First-principles data

Task: estimate the PET-OMAD-S (machine-learned potential) result for NaCu<sub>2</sub>PSe<sub>3</sub>S (space group Cm).
Answer: volume 21 Å³ per atom

Task: estimate the r2SCAN result for BaSO<sub>3</sub> (space group P2<sub>1</sub>/m).
Answer: volume 16 Å³ per atom

Task: estimate the MACE-MPA-0 (machine-learned potential) result for cubic double perovskite Sr<sub>2</sub>MnTeO<sub>6</sub> (remark: not the ground state).
Answer: volume 14 Å³ per atom

Q: What does PET-OMAD-S (machine-learned potential) give for Sr<sub>2</sub>Br<sub>3</sub>Cl (space group P-4m2)?
A: The volume is 31 Å³ per atom.

Task: estimate the PET-MAD-S 1.6 (machine-learned potential) result for LiC<sub>2</sub>HO<sub>2</sub> (space group P-1) ([100] axis strained uniaxially by +1.5%).
Answer: volume 10 Å³ per atom
In the lab, unstrained LiC2HO2 (P-1) shows a volume of 9.79 Å³/atom (120 K, diffraction).

Task: estimate the r2SCAN result for Sc2TiAlO (space group P4/mmm).
Answer: volume 16 Å³ per atom

Task: estimate the HSE06 result for K<sub>4</sub>Au<sub>4</sub>Se<sub>2</sub>TeS (space group Imm2).
Answer: volume 32 Å³ per atom

Q: What does r²SCAN-L give for GaAl2P3 (space group P63mc)?
A: The volume is 20 Å³ per atom.

Task: estimate the PET-MAD-S 1.6 (machine-learned potential) result for Rb<sub>2</sub>MgCdAs<sub>2</sub> (space group P-4m2).
Answer: volume 29 Å³ per atom

Task: estimate the r2SCAN result for LaYPt<sub>2</sub> (space group Amm2).
Answer: volume 24 Å³ per atom

Q: What does r²SCAN+rVV10 give for Ge<sub>2</sub>Bi<sub>2</sub>S<sub>5</sub> (space group P-3m1)?
A: The volume is 23 Å³ per atom.

Task: estimate the TPSS result for InP (space group P4<sub>2</sub>/mnm).
Answer: volume 28 Å³ per atom
In experiments on InP (F-43m), the volume is 25.41 Å³/atom (diffraction).